Al2GaN3 (#156) by PBEsol -> low-frequency dielectric constant 9.0
PdLi2H4 (#139), -3% biaxial strain parallel to (001) by PBE -> low-frequency dielectric constant 9.3
colquiriite-type GaCaLiF6 by PBE -> low-frequency dielectric constant 7.2
KO (P-62m) by PBEsol -> low-frequency dielectric constant 6.9
HgKRbO2 (#107), ε = +2.4% along [001], all other strain components zero by PBE -> low-frequency dielectric constant 8.2
β-cristobalite SiO2 (#227) by PBEsol -> low-frequency dielectric constant 3.8 [experiment: SiO2 (amorphous, fused quartz): static permittivity 3.78 (at 1 kHz)]
wurtzite AlN by PBE -> low-frequency dielectric constant 8.6 [experiment: static permittivity 8.9]
ordered Sn0.5GeSi1.5N4 (#6), -2.4% biaxial strain parallel to (010) by PBE -> low-frequency dielectric constant 10.9
zircon-type ScPO4 (I41/amd), -0.75% uniaxial strain along [110] by PBEsol -> low-frequency dielectric constant 11.4
ZrSi5C6 (#157) by PBE -> low-frequency dielectric constant 15.6
2H-ZnS, ε = +3% along [1-100], all other strain components zero by PBE -> low-frequency dielectric constant 9.7 [experiment: unstrained ZnS (F-43m): static permittivity 8.9 (300 K, oscillator fit to infrared reflectivity)]
WN2 (#187), ε = +2% along [1-100], all other strain components zero by PBE -> low-frequency dielectric constant 14.1
rock-salt CsCl (#225) by PBEsol -> low-frequency dielectric constant 6.0 [experiment: CsCl (Pm-3m): static permittivity 6.95]
ordered Cd0.2Mg0.8S0.6Se0.4 (#160) by r2SCAN -> low-frequency dielectric constant 7.0
ordered In0.5Al0.5P (#115) by PBEsol -> low-frequency dielectric constant 12.1
zinc-blende GaN (F-43m), on the lattice of AlN by PBEsol -> low-frequency dielectric constant 9.3 [experiment: unstrained GaN (zincblende, F-43m): static permittivity 9.3]
α-GaLiO2 by PBEsol -> low-frequency dielectric constant 15.9 [experiment: GaLiO2 (Pna21): static permittivity 8.5 (for longitudinal-wave transducer element)]
BiTaK2O6 (#225) by r2SCAN (remark: doubtful) -> low-frequency dielectric constant 26.2
NaCl-type NaI, +2.4% biaxial strain parallel to (001) by PBE -> low-frequency dielectric constant 10.1 [experiment: unstrained NaI (NaCl type, Fm-3m): static permittivity 7.28]
CuLiS (#194), +3% (0001) biaxial strain, out-of-plane dimension fixed by r2SCAN (remark: doubtful) -> low-frequency dielectric constant 39.6
8H-SiC (P63mc) by PBEsol -> low-frequency dielectric constant 10.6 [experiment: SiC (6H, P63mc): static permittivity 9.7]
zinc-blende AlP by PBE -> low-frequency dielectric constant 10.4 [experiment: static permittivity 9.8 (compilation)]
inverse perovskite BaLiF3 by PBE -> low-frequency dielectric constant 19.3 [experiment: static permittivity 11.71 (cubic)]
HfGeO4 (#30) by PBE -> low-frequency dielectric constant 23.1